DFT results

Task: estimate the DFT-r2SCAN result for rhombohedral La2Zn17 in R-3m, No. 166.
Answer: formation energy from the elements -0.30 eV/atom
When it is measured, the formation enthalpy is -473.2 kJ/mol (powder, 298 K, solution calorimetry in liquid tin).